| formula | symmetry | theory | calculated bandgap energy [eV] | experimental value |
|---|---|---|---|---|
| AcGaRuO6 | P-31c | DFT-HSE06 | 1.52 | - |
| KLaAu2Sb2 | P-3m1 | r²SCAN+rVV10 | 0.00 | - |
| zirconium fluoride | P2_1/c | DFT-HSE06 | 7.85 | - |
| RbLiMgS2 | I-4m2 | DFT-HSE06 | 4.23 | - |
| NiPt8 | I4/mmm | DFT-HSE06 | 0.00 | - |
| KSbH2Br8 | P-1 | r²SCAN+rVV10 | 1.23 | - |
| Ag4Si | P-42_1c | DFT-r2SCAN | 0.00 | - |
| RbK3(TeO3)2 | P321 | DFT-HSE06 | 4.64 | - |
| TiNb2In | P4/mmm | DFT-r2SCAN | 0.00 | - |
| MgTe | Cmcm | DFT-HSE06 | 3.19 | MgTe (F-43m): band gap = 3.6 eV |
| Ge3SiO8 | P3_221 | GW (G₀W₀@r²SCAN) | 7.32 | - |
| Rb2TlFeF6 | P2_1/c | r²SCAN+U | 3.07 | - |
| Ba3ZnPu2O9 | P-3m1 | DFT-HSE06 | 2.93 | - |
| Rb4H2S | I4_1/amd | DFT-HSE06 | 3.98 | - |
| LuCr4Cm3O12 | Pm | r²SCAN+U | 2.69 | - |
| Li4AgCl5 | P3m1 | DFT-HSE06 | 3.66 | - |
| GdCCl | C2/m | DFT-HSE06 | 0.00 | - |
| Sc2InIO8 | Cmmm | DFT-HSE06 | 3.44 | - |
| Ba3CaAm2O9 | P-3m1 | DFT-HSE06 | 3.05 | - |
| Ba2Be2O(BO3)2 | P-6c2 | DFT-HSE06 | 5.56 | - |
| CaFe2F10 | Pc | r²SCAN+U | 1.44 | - |
| MgCdO2 | R3m | DFT-HSE06 | 2.17 | - |
| CaMg3Br8 | R-3m | DFT-HSE06 | 5.37 | - |
| NaBaCe2(CO3)4F | P6_3/mmc | DFT-HSE06 | 4.54 | - |